First-principles data

Crystal & Space group & Case & Method & Remark & Result & experimental value \\
\hline
B2 LiMg & Pm-3m & at 1.5 GPa & PBE & - & length of lattice vector a 3.373 Å; density 1.353 g/cc; avg. NN distance r$_{NN}$ 2.921 Å; d$_{min}$(Mg–first shell) 2.921 Å; maximum first-shell Mg–neighbour separation r$_{max}$ 2.921 Å; dilatation ΔV/V -5.143 % & - \\
Ca$_3$Ag$_3$P$_2$As & P-6, #174 & - & PET-OMat-S (machine-learned potential) & - & C$_{44}$ 39.66 GPa; ν (Hill average) 0.250; longitudinal wave speed c$_L$ in a polycrystal 4.711 km/s; polycrystalline shear wave velocity 2.719 km/s; Debye characteristic temperature from elastic data 327.1 K & - \\
BaCd$_2$PAs & P4mm, #99 & - & PBEsol & - & volume 29.1 Å³/atom & - \\
ordered NiSi$_{0.75}$Ge$_{0.25}$ & Pm, #6 & under biaxial strain of -0.75% in the (010) plane & PET-OMat-S (machine-learned potential) & - & strain energy 0.319 meV atom⁻¹; average in-plane normal stress (+ tensile, − compressive) -0.541 GPa & - \\
ordered Sn$_{0.75}$Ge$_{0.25}$Te & Pm-3m, #221 & - & SevenNet-0 (machine-learned potential) & - & volume 31.5 Å³/atom & - \\
TaSbO5 & I4mm & at 10 GPa & PBE & - & electron band mass 1.25 mₑ & - \\
Na$_2$AgBi$_3$S$_6$ & C2/m, #12 & under biaxial strain of -0.5% in the (001) plane & LDA & - & electron band mass 0.21 mₑ & - \\
Y$_3$In$_3$AlGaN$_8$ & Cm, #8 & +1.2% strain applied along the [001] axis & LDA & - & strain energy 0.757 meV atom⁻¹; uniaxial stress σ (positive in tension) 1.520 GPa & - \\
HgTaO$_3$ & Pm-3m, #221 & - & PBEsol & - & DOS within ~0.2 eV of E$_F$ 0.304 states/eV per atom & - \\
InGa$_3$N$_3$As & P3m1, #156 & +1.2% strain applied along the [0001] axis & MS2 & - & DOS within ~0.2 eV of E$_F$ 0.115 states/eV per atom & - \\
PbSi2C3 & Imm2 & +1.6% uniaxial strain along [010] & PET-MAD-S 1.6+D3(BJ) (machine-learned potential) & without LO-TO splitting & highest phonon wavenumber at q = 0 (without LO–TO splitting) 832 cm^-1 & - \\
zirconium(IV) oxide (ZrO$_2$) & Pca2$_1$, #29 & under biaxial strain of -0.5% in the (001) plane & rigid-ion Morse (force field) & without LO-TO splitting & highest phonon wavenumber at q = 0 (without LO–TO splitting) 902 cm^-1 & unstrained ZrO2 (monoclinic, P21/c): highest zone-centre phonon 757 cm⁻¹ (highest Raman-active mode, Raman spectroscopy) \\
β-trilithium nitride & P6$_3$/mmc, #194 & biaxially strained by +2.25% in the (10-10) plane, cell otherwise fixed & HSE06@PBE & - & computed smallest direct gap 3.341 eV & - \\
ordered CsCl$_{0.5}$Br$_{0.5}$ & P4/mmm, #123 & - & PBE & - & length of lattice vector a 4.294 Å; c-axis length 8.602 Å; density 3.991 g/cc; avg. NN distance r$_{NN}$ 3.701 Å & - \\
hafnium monosilicide (HfSi) & P6$_3$/mmc, #194 & external pressure of 6 GPa & PBE & - & volume 19.2 Å³/atom & HfSi (Pnma) at ambient pressure: volume 16.97 Å³/atom (diffraction) \\
In$_2$AlP$_3$ & P3m1, #156 & using the In$_2$AlAs$_3$ cell parameters & LDA & - & C$_{33}$ 107.0 GPa; C$_{44}$ 32.05 GPa; ν (Hill average) 0.191; longitudinal wave speed c$_L$ in a polycrystal 4.986 km/s; polycrystalline shear wave velocity 3.083 km/s; Debye characteristic temperature from elastic data 342.6 K & - \\
KMnTa$_2$O$_7$ & Pmc2$_1$, #26 & - & PBE+U & - & heat of formation -2.82 eV/atom & - \\
PtNiGe$_2$ & P2$_1$/m, #11 & under biaxial strain of -1% in the (001) plane & PBE & - & DOS within ~0.2 eV of E$_F$ 0.390 states/eV per atom; strain energy 2.182 meV atom⁻¹; average in-plane normal stress (+ tensile, − compressive) -2.155 GPa & - \\
ZrNiSi2 & Pmn21 & - & MACE-MPA-0 (machine-learned potential) & without LO-TO splitting & highest phonon wavenumber at q = 0 (without LO–TO splitting) 373 cm^-1 & - \\
K$_2$In$_2$IClBr$_2$ & P4mm, #99 & - & PBE & - & electron band mass 0.61 mₑ & - \\
manganese metagermanate ilmenite & - & - & rev-vdW-DF2+U & - & magnetic moment 0.00 Bohr magnetons per atom & - \\
LiAgMgTe$_2$ & C2/m, #12 & - & PET-OMat-S (machine-learned potential) & - & heat of formation -0.38 eV/atom & - \\
IrPtSi$_2$ & P2$_1$/m, #11 & under biaxial strain of -3.6% in the (001) plane & PBE & - & computed band gap 0.00 eV & - \\
CoPtNi$_2$Al$_4$ & I4/mmm, #139 & biaxially strained by -1.5% in the (001) plane, cell otherwise fixed & revPBE & - & magnetic moment 0.13 Bohr magnetons per atom & - \\
dichromium pentafluoride (Cr$_2$F$_5$) & C2/c, #15 & in the ferromagnetic phase & r2SCAN & - & largest local magnetic moment (spin contribution) 3.654 μ_B & Cr2F5 (C2/c): ordered moment 3.59 μB (for Cr, the larger of two sites', assigned to Cr²⁺, at 2 K, by neutron diffraction, on a powder) \\
hafnium(IV) oxide (HfO$_2$) & P4$_2$/nmc, #137 & - & LDA & - & heat of formation -3.98 eV/atom & HfO2 (P21/c): formation enthalpy -1145 kJ/mol (298 K, Barin thermochemical tables) \\
WVSe4 & P21/c & spins alternating (001) planes & RPBE & - & DOS within ~0.4 eV of E$_F$ 0.646 states/eV per atom; largest local magnetic moment (spin contribution) 0.997 μ_B & - \\
Cu2O & Pn-3m & +2.4% biaxial strain in the (001) plane & AM05 & - & strain energy 1.893 meV atom⁻¹; average in-plane normal stress (+ tensile, − compressive) 1.089 GPa & - \\
ReAg$_2$Cl$_6$ & R-3, #148 & - & rVV10 & not the ground state & computed band gap 0.67 eV & - \\
CdPbSe2 & P4mm & - & LDA & - & DOS within ~0.2 eV of E$_F$ 0.170 states/eV per atom; Fermi-surface average of v$_F$ 5.901 10⁵ m/s & - \\
Li$_2$AgSb & Cmcm, #63 & - & PBE & - & heat of formation -0.42 eV/atom & - \\
gamma-TiAl & P4/mmm & - & PBEsol & - & bulk modulus B$_0$ 121 GPa & TiAl (γ, P4/mmm): bulk modulus 111 GPa \\